We ran r²SCAN on C4 Nb1 V3 (space group Pm3̄m) and found that its bulk modulus B0 is 312 GPa.
When Mg1 N2 Pb1 (space group R3̄m) is calculated with WC, the bulk modulus B0 is 133 GPa.
We ran GGA-PBEsol on Cd4 S5 Se1 Zn2 (space group P3m1) and found that its bulk modulus B0 is 63 GPa.
We ran PET-OMat-S (machine-learned potential) on stannic oxide (space group P3₂21) and found that its bulk modulus B0 is 14 GPa. In experiments on SnO2 (P42/mnm), the bulk modulus is 212.3 GPa (single crystal, 298 K, ultrasonic pulse superposition).
We ran optB88-vdW on 1T-HfSe2 (space group P-3m1) and found that its bulk modulus B0 is 35 GPa.
When BAlAsSb (space group Pmm2) is calculated with PET-MAD-S 1.6 (machine-learned potential), the bulk modulus B0 is 76 GPa.
When zinc-blende ZnS (space group F4̄3m) is calculated with GGA-PBE, the bulk modulus B0 is 70 GPa. In experiments on it, the bulk modulus is 77.6 GPa (zincblende).
When Pb3 Y1 (space group Pm3̄m) is calculated with r²SCAN, the bulk modulus B0 is 55 GPa.
We ran DFT-LDA on AuSiAs (space group F-43m) and found that its bulk modulus B0 is 114 GPa.
We ran PET-OMat-S (machine-learned potential) on Ag1 In2 Li1 Se4 (space group I4̄) and found that its bulk modulus B0 is 36 GPa.
When Nb2WMo (space group Pmm2) is calculated with MACE-MPA-0 (machine-learned potential), the bulk modulus B0 is 259 GPa.
We ran PET-OMat-S (machine-learned potential) on B2 ruthenium aluminide (space group Pm3̄m) and found that its bulk modulus B0 is 195 GPa. In the lab, RuAl (Pm-3m) shows a bulk modulus of 208 GPa.
When Mg4S3Te (space group P3m1) is calculated with MACE-MPA-0 (machine-learned potential), the bulk modulus B0 is 47 GPa.
We ran GGA-PBEsol on AgZn (space group P4/mmm) (started as P4/mmm) and found that its bulk modulus B0 is 114 GPa.
We ran GGA-PBE on Cd1 La2 S4 (space group Fd3̄m) and found that its bulk modulus B0 is 53 GPa.
When tungsten carbide (space group Fm3̄m) (cell parameters taken from TaC) is calculated with GGA-PBE, the bulk modulus B0 is 278 GPa. Experimentally, unstrained WC (hexagonal, P-6m2) has a bulk modulus of 439 GPa.